Computed values

Co4HfZrSi4 (P4/mmm, No. 123) by GGA-PBEsol -> elastic constant C33 350.8 GPa, elastic constant C44 122.3 GPa, Poisson's ratio (Hill average) 0.260
ordered Hf0.5Zr0.5O2 (010) (Cmmm, No. 65), thickness t = 3.5 Å by MACE-MPA-0 (machine-learned potential) -> surface energy 1.59 J/m²
L12 AuCu3 (Pm-3m), (111) surface, 6.4 Å film by SevenNet-0 (machine-learned potential) -> surface energy 1.09 J/m²
B20 RhGe, Sb at the Ge position, 1-in-16 replacement by r²SCAN -> substitution energy 0.68 eV
Re2AlB2 (110) (Cmmm, No. 65), thickness t = 5.9 Å by LDA -> density of states within about 0.2 eV of the Fermi level 0.736 states/eV per atom
Hf2ZrS4Te2 (C2/m) by r²SCAN -> hole mass (harmonic mean over directions) 0.323 m_e
ordered Sc0.5In0.5N (R-3m, No. 166), Ge at the N position, 1-in-14 replacement by GGA-PBEsol -> calculated widest gap near the Fermi level 1.010 eV, calculated gap between filled and empty levels 0.000 eV
PbHgTe2 (R3m, No. 160) by PET-OMat-S+D3(BJ) (machine-learned potential) -> lowest optical phonon at the zone centre (negative if imaginary) 20.82 cm⁻¹
CdAs2 (I4_122, No. 98), neutral vacancy on the Cd sublattice, 24-atom simulation cell, Cd-rich chemical potentials by PET-OMat-S+D3(BJ) (machine-learned potential) -> formation energy 1.25 eV
YAlO3 (11-20) (R-3c, No. 167), thickness t = 10.6 Å by HSE06@PBE -> ionization energy 7.74 eV
Cd3MnTe4 (Pmm2, No. 25), Bi at the Te position (next to 3 Cd and 1 Mn), 1-in-16 replacement by PET-OMat-S (machine-learned potential) -> substitution energy 1.59 eV
orthorhombic NaBF4, neutral vacancy on the F sublattice (site 2 of 2), 36-atom host supercell by GGA-PBEsol -> mean outward shift of the defect site's first shell of neighbours -0.063 Å, largest shift of a host atom 0.081 Å
Ga2AsBi (R3m, No. 160), neutral Ga self-interstitial, 28-atom supercell, referenced to the pure elements by r²SCAN (remark: doubtful: it includes the strain energy of another functional's geometry) -> formation energy 2.12 eV
ZrCuSiP (P4/nmm) by GGA-PBEsol -> lattice constant a 3.563 Å, lattice constant c 9.356 Å, density 5.979 g/cm³, mean distance to the nearest neighbour 2.501 Å, shortest distance between two atoms 2.404 Å; vs experimental value: a = 3.567, c = 9.447 Å
Sc2AlN3 (Immm, No. 71), biaxially strained by -1.5% in the (001) plane ({110} in cubic notation) by HSEsol -> calculated widest gap near the Fermi level 1.381 eV, calculated gap between filled and empty levels 1.381 eV
CuAl4 (001) (C2/m, No. 12), thickness t = 11.9 Å by PBE+D3 (remark: doubtful: it includes the strain energy of another functional's geometry) -> surface energy 1.32 J/m²